Yb2Cu2O5 (Pna21): calculated and measured properties

Volume: calculated: DFT-r2SCAN 12.59 Å³/atom | lab: 12.65 Å³/atom (diffraction)